Computed values

When GeSe₂O₈ (C2/m, no. 12) is calculated with LDA, the effective mass of electrons is 0.54 m_e.

We ran HSE06+D3 on CdAt₂ (P4₂/nmc, no. 137) and found that its a-axis lattice constant is 4.502 angstrom, its c-axis lattice parameter is 13.41 angstrom, its mass density is 6.505 g/cm3, its average nearest-neighbor distance ⟨d_NN⟩ is 2.895 angstrom and its mean bond length at the Cd site for 4-fold coordination is 2.895 angstrom.

When Hf2TiO6 (C2/m) is calculated with SevenNet-l3i5 (machine-learned potential), the formation energy from the elements is -3.32 eV/atom.

When InGa2Al3P6 (P3m1) is calculated with PET-OMAD-S (machine-learned potential) (remark: without LO-TO splitting), the maximum zone-center phonon frequency (no LO-TO splitting) is 451 cm⁻¹.

We ran HSE on fluorite-type BaBr₂ (Fm-3m, no. 225) and found that its calculated E_g is 5.73 eV.

When Li₂BaS₂ (I4/mmm, no. 139) is calculated with PBEsol+D3(BJ), the calculated E_g is 1.82 eV.

When TiPtCuAl (F-43m, no. 216) is calculated with r²SCAN, the compression modulus is 180 GPa.

When TaO₂F (Imma, no. 74) is calculated with HSE, the calculated E_g is 4.13 eV. Experimentally, TaO2F (perovskite-type with empty A site, Pm-3m) has a band gap of 4.1 eV (powder, diffuse reflectance).

When YPd₂Al (P6₃/mmc, no. 194) is calculated with HSE, the lowest q = 0 optical phonon frequency ν_opt (minus sign if imaginary) is 73.37 cm⁻¹.

When WGe₂ (I4/mmm, no. 139) is calculated with HSE, the formation energy from the elements is 0.05 eV/atom.

We ran vdW-DF3-opt2 on NiAs-type SnCu (P63/mmc) (remark: doubtful: it includes the strain energy of another functional's geometry) and found that its formation energy from the elements is -0.04 eV/atom.

When MgZnSeS (Pna2₁, no. 33) is calculated with r2SCAN+D3(BJ) (remark: doubtful: it includes the strain energy of another functional's geometry), the formation energy from the elements is -1.25 eV/atom.